First-principles data

MGGAC gives Zn8Se3Te5 in P3m1 a direction-averaged hole mass mh (harmonic mean) of 0.378 m0. DFT (r2SCAN) predicts that Ca3PbO5 in P-43m (remark: without LO-TO splitting) has an ω_max(Γ) of 596 cm-1. hybrid DFT (HSE06) predicts that monoclinic TaInO₄ in C2/m, #12 (+1.5% strain applied along the [010] axis) has a mean atomic volume of 14 Å³ per atom. In the lab, unstrained TaInO4 (P2/c) shows a volume of 11.98 Å³/atom (diffraction). DFT-PBEsol gives CF-type Al₂CaO₄ a lowest optical phonon frequency at Γ (imaginary shown as negative) of 143.2 cm-1, a mean electronic dielectric constant ε∞ of 3.604 and an isotropically averaged refractive index n(λ → ∞) of 1.898. Experimentally, Al2CaO4 (P21/c) has a refractive index of 1.643 (at 589 nm). PBEsol+SOC predicts that AlCoCuNi in Pmmm has a total magnetic moment per atom of 0.2 μB/atom. DFT-PBEsol predicts that CsZnScF6 in P312 has an elastic stiffness c33 of 34.83 GPa, an elastic stiffness c44 of 10.73 GPa, a Hill-averaged Poisson ratio of 0.331, a longitudinal acoustic velocity (polycrystalline average) of 3.683 km s⁻¹, a polycrystalline transverse sound velocity of 1.850 km s⁻¹ and an elastic-constant Debye temperature TD of 233.6 K. DFT-PBEsol predicts that rutile-type RuO₂ (+3% biaxial strain in (110), no Poisson relaxation) has a lowest optical phonon frequency at Γ (imaginary shown as negative) of 175.2 cm-1. DFT-PBEsol predicts that monoclinic SnZn₂Te₂Se₂ in P2, #3 has a bulk modulus of 38 GPa. DFT (r2SCAN) predicts that orthorhombic In₂GaZnAu₄La₂ in C222, #21 has a lowest optical phonon frequency at Γ (imaginary shown as negative) of 33.44 cm-1. AM05 gives In3AsS3 in Cm (+1.5% uniaxial strain along [001]) a mean atomic volume of 29 Å³ per atom. MACE-MPA-0 (machine-learned potential) predicts that rhombohedral InSr₂KBr₆ in R3, #146 has an E_form of -1.9 eV atom⁻¹. PET-OMat-S (machine-learned potential) gives Ba2CuZn in R3m an E_form of -0.1 eV atom⁻¹. DFT (r2SCAN) predicts that ScSb3Ga4O12 in P2 has a maximum phonon frequency at Γ (simulation cell) of 787.9 cm-1. hybrid DFT (HSE06) gives TiSiC2 in R3m (+1% uniaxial strain along [0001], other dimensions held) a calculated smallest direct gap of 2.163 eV. DFT (r2SCAN) gives Cs2TlInTe2 in Pm an E_form of -0.8 eV atom⁻¹. PET-OMat-S (machine-learned potential) predicts that orthorhombic IrLaC₂ in Cmcm, #63 has a lowest optical phonon frequency at Γ (imaginary shown as negative) of 81.17 cm-1. hybrid DFT (HSE06) predicts that AuAlTe2 in I-42d has a mean atomic volume of 30 Å³ per atom. hybrid DFT (HSE06) gives Ir4P4Te3S in R3 (-1.5% biaxial strain in the (0001) plane) a perpendicular strain ε⊥ along the (0001) normal of 1.081 %. WC predicts that Li2SrSnTe2Se2 in Fmm2 (remark: doubtful: it includes the strain energy of another functional's geometry) has an enthalpy of mixing ΔH_mix from the I4̄2m end members Li₂SrSnSe₄ and Li₂SrSnTe₄ of 12.90 meV atom⁻¹. MACE-MPA-0 (machine-learned potential) gives orthorhombic FeMnB₂ in Amm2, #38 a mean atomic volume of 8 Å³ per atom. AM05 predicts that cubic PtMoNb₂ in Fm3̄m, #225 has a mean atomic volume of 16 Å³ per atom. DFT-PBEsol gives monoclinic Bi₃AgO₆ in P2/m, #10 (remark: doubtful) a static dielectric constant κ of 40. DFT (r2SCAN) gives rhombohedral YKS₂ in R3̄m, #166 (+2% biaxial strain parallel to (112̄0)) a static dielectric constant κ of 12. DFT-PBEsol predicts that NaInTe2 in I-42d has an E_form of -0.5 eV atom⁻¹.